- InCu3O2 (No. 166), (0001)-oriented surface, film thickness 13.0 Å: WC calculated E_gap 0.34 eV
- FeCoB (No. 46), (010)-oriented surface, film thickness 7.6 Å: PBE DOS within ~0.2 eV of EF 0.847 states/eV per atom, near-EF spin polarization -46.09 %, maximum local spin moment 2.572 μB
- CuAl5 (No. 65), (100)-oriented surface, film thickness 7.9 Å: EAM (force field) surface energy σ 1.02 J m-2
- ZrTiO4 (I-4m2), (100) surface, 5.8 Å film: PBEsol IP 6.66 eV
- InAlAsBi (No. 6), neutral In on the Al site (site 1 of 2), 32-atom supercell, referenced to the pure elements: MACE-MPA-0 (machine-learned potential) energy of formation 0.05 eV
- TiCoCuAl (No. 99): r2SCAN+rVV10 DOS within ~0.2 eV of EF 0.629 states/eV per atom, mean Fermi velocity ⟨vF⟩ 3.111 10⁵ m/s
- rock-salt vanadium(IV) carbide: PBEsol DOS within ~0.4 eV of EF 0.560 states/eV per atom
- W3Ge2Si4 (No. 12), Al-for-Si substitution (next to 2 Ge, 3 Si and 5 W), substituted fraction x = 1/12: PBEsol (remark: doubtful: it includes the strain energy of another functional's geometry) substitution energy 0.19 eV
- WSO2 (No. 123): LDA (remark: doubtful: it includes the strain energy of another functional's geometry) formation energy referenced to the Pm-3m phases of WO3 and WS3 -12.30 meV atom⁻¹
- MgNiO2 (No. 166): PBE calculated E_gap 1.17 eV
- Co3FeNi2P4 (No. 6): r2SCAN (remark: doubtful: it includes the strain energy of another functional's geometry) formation energy from the elements -0.42 eV atom⁻¹
- AlOCl (aluminum chloride oxide) (No. 59), sheet, 1 ML: r2SCAN+D3(BJ) calculated E_gap 6.96 eV
- spinel cadmium aluminum sulfide (No. 227): HSE06 calculated widest gap in the density of states around EF 3.546 eV, calculated ε(lowest unoccupied) − ε(highest occupied) 3.546 eV; vs expt.: CdAl2S4 (tetragonal, I-4): band gap = 4.2 eV (approximate)
- 3R-MoSe2 (R3m): PBE calculated E_gap 0.74 eV; vs expt.: MoSe2 (3-layer polytype, R3m): optical gap = 1.51 eV (nanostructure, 2 layers, photoluminescence)
- ScZnInO4 (No. 160): LDA hole effective mass (harmonic mean over directions) 1.945 m0
- HfZrTiN3 (No. 44): SevenNet-l3i5 (machine-learned potential) volume per atom 11.3 Å^3/atom
- Ga3Al2Sb5, (11-20) film, ~9 Å thick ({110} of the parent cubic lattice), outermost Sb replaced by As: PBE conduction band minimum below the vacuum level 4.10 eV
- Co3NiSi8 (No. 221): LDA (VWN) DOS within ~0.4 eV of EF 0.279 states/eV per atom
- γ-Ge3N4 (Fd-3m), neutral N vacancy, 28-atom cell, N-rich: PBE (remark: doubtful: it includes the strain energy of another functional's geometry) energy of formation 2.24 eV
- TaMoS3Se (No. 156), As-for-S substitution (site 3 of 3), substituted fraction x = 1/12: vdW-DF2 DOS within ~0.4 eV of EF 0.384 states/eV per atom
- AuGa (No. 62), (001)-oriented surface, film thickness 6.3 Å: PBEsol calculated E_gap 0.00 eV; vs expt.: bulk AuGa (B31, Pnma): band gap = 0 eV (a metal, no gap)
- Pb6SiO8 (No. 186): PBEsol cell parameter a 7.470 Å, cell length c 12.20 Å
- Co3Sn2S2 (R-3m): PBEsol cell parameter a 5.293 Å, cell length c 12.97 Å; vs expt.: a = 5.357, c = 13.127 Å (diffraction)
- Ta3CN2 (No. 38), (010)-oriented surface, film thickness 9.0 Å: PBEsol calculated E_gap 0.00 eV